{"formula": "TiAsH", "sg": "P-6m2", "xc": "r2SCAN+rVV10", "formation enthalpy [eV/atom]": -0.81}
{"formula": "Cu2Nb3", "sg": "No. 139", "case": "(112) facet", "xc": "PBEsol", "γ_surf [J m⁻²]": 2.35}
{"formula": "Sc5Sb2", "sg": "Cmcm", "xc": "r2SCAN+rVV10", "compression modulus [GPa]": 75}
{"formula": "AlCa3As3", "sg": "No. 62", "xc": "HSE06", "calculated smallest valence-to-conduction band separation at the same k-point [eV]": 1.32}
{"formula": "GaZnAsS", "sg": "No. 160", "xc": "HSE06", "calculated band gap [eV]": 1.92}
{"formula": "Cu4SiP8", "sg": "No. 88", "case": "(110) facet", "xc": "r2SCAN+rVV10", "γ_surf [J m⁻²]": 1.12}
{"formula": "Ga8Cu3Lu3", "sg": "No. 71", "xc": "r2SCAN", "formation enthalpy [eV/atom]": -0.47}
{"formula": "Al2Ca2Te2S3", "sg": "No. 164", "case": "neutral missing S atom", "xc": "r2SCAN", "change in net magnetic moment per vacancy [μ_B]": 0.00}
{"formula": "MgCd2O3", "sg": "Cmc21", "xc": "r2SCAN", "V/N [Å3/atom]": 14.5}
{"formula": "CoP2", "sg": "P21/c", "xc": "r2SCAN+rVV10", "V/N [Å3/atom]": 12.8}
{"formula": "WIn6O12", "sg": "No. 148", "xc": "r2SCAN", "elongation of the equilibrium crystal shape": 1, "flatness of the equilibrium crystal habit": 1.269, "proportion of the equilibrium particle surface occupied by the dominant facet type [%]": 48, "area-averaged γ of the equilibrium crystal shape (ECS) [J m⁻²]": 0.97, "E_f of a 5 nm nanoparticle [eV/atom]": -1.840, "sphericity (Wulff construction)": 0.88}
{"formula": "Bi3AsTe3", "sg": "No. 160", "case": "(10-17) facet", "xc": "r2SCAN+rVV10", "remark": "may be polar", "γ_surf [J m⁻²]": 0.46}
{"formula": "LaRh6AlGe3", "sg": "P-6m2", "xc": "r2SCAN", "theoretical density [g/cm3]": 9.64, "energy above the convex hull of competing phases [meV per atom]": 31, "E_coh [eV/atom]": 5.53, "N(EF) [per eV per atom]": 0.40}
{"formula": "In4Au2La", "sg": "No. 62", "xc": "r2SCAN", "shear modulus G [GPa]": 31, "elastic modulus (E) [GPa]": 83}
{"formula": "disilicon dinitride oxide", "sg": "No. 36", "case": "Pd interstitial", "xc": "r2SCAN, against HSE06's band edges", "defect donor level below the conduction band edge [eV]": 4.07, "acceptor CTL w.r.t. VBM [eV]": 5.37, "depth of the deepest CTL from the closest band edge [eV]": 2.53}
{"formula": "Cs2WSe4", "sg": "Pnma", "xc": "r2SCAN", "high-frequency dielectric constant ε∞ (r2SCAN)": 4.40}
{"formula": "SnNi5Pr", "sg": "No. 194", "xc": "r2SCAN", "remark": "4f moments left out; the magnetic order is undecided", "maximum local moment m_max [μ_B]": 0.55, "magnetization [T]": 0.00, "abs((N_↑ − N_↓)/(N_↑ + N_↓)) at EF [%]": 0.00, "energy by which FM order is favored over the best competing order [meV per magnetic atom]": -2}
{"formula": "Pd8Ge2P", "sg": "C2/m", "xc": "r2SCAN", "formation enthalpy [eV/atom]": -0.47}
{"formula": "In3Hf2Mg3", "sg": "No. 123", "xc": "r2SCAN", "shear modulus G [GPa]": 25, "elastic modulus (E) [GPa]": 66}
{"formula": "Sn4CaTe5", "sg": "No. 166", "xc": "optB86b-vdW", "formation enthalpy [eV/atom]": -0.56}
{"formula": "Ga4Bi2O9", "sg": "No. 55", "xc": "NEVPT2", "position of the Cr³⁺ ⁴T_2 absorption band [eV]": 2.232, "Cr(III) ⁴T1(F) vertical excitation energy [eV]": 3.26}
{"formula": "Pd3Ta2S8", "sg": "No. 55", "xc": "r2SCAN+rVV10", "V/N [Å3/atom]": 19.9}
{"formula": "Al3Fe4", "sg": "No. 166", "case": "spin-restricted", "xc": "r2SCAN", "theoretical density [g/cm3]": 6.41, "E_coh [eV/atom]": 4.14, "N(EF) [per eV per atom]": 0.629}
{"formula": "Ag7Ba8LiTe8F8", "sg": "No. 119", "xc": "r2SCAN+rVV10", "theoretical density [g/cm3]": 6.42, "energy above the convex hull of competing phases [meV per atom]": 5, "E_coh [eV/atom]": 4.39}
{"formula": "ZrSiTe", "sg": "P4/nmm", "xc": "r2SCAN", "shear modulus G [GPa]": 34, "elastic modulus (E) [GPa]": 80}
{"formula": "MnFe7As8O32", "sg": "No. 6", "xc": "r2SCAN+U", "remark": "the magnetic order is undecided", "total magnetic moment per atom [μ_B/atom]": 0.02}
{"formula": "TmAl3(BO3)4", "sg": "R32", "xc": "HSE06", "remark": "4f levels left out", "calculated smallest valence-to-conduction band separation at the same k-point [eV]": 7.71}
{"formula": "Fe2Co", "sg": "I4/mmm", "case": "neutral Co vacancy, Co-rich", "xc": "r2SCAN", "defect formation enthalpy ΔHf [eV]": 2.30}
{"formula": "MoK2F5", "sg": "No. 19", "xc": "r2SCAN+U", "shear modulus G [GPa]": 15, "elastic modulus (E) [GPa]": 39}
{"formula": "spinel cadmium aluminum selenide", "xc": "HSE06", "calculated smallest valence-to-conduction band separation at the same k-point [eV]": 2.52, "bandgap calculated with spin–orbit coupling (SOC) [eV]": 2.38, "measured": "CdAl2Se4 (I-4): band gap = 3.08 eV (13 K, optical energy gap)"}
{"formula": "Y3InO6", "sg": "Ia-3", "case": "neutral In vacancy, In-rich", "xc": "r2SCAN", "defect formation enthalpy ΔHf [eV]": 9.01}
{"formula": "LiCu2As2", "sg": "C2/m", "case": "(11-1) surface", "xc": "RPBE", "Ead of O using RPBE [eV]": 1.085, "DFT-RPBE OOH adsorption energy [eV]": 3.32, "RPBE adsorption energy of O relative to that of OOH [eV]": -2.23}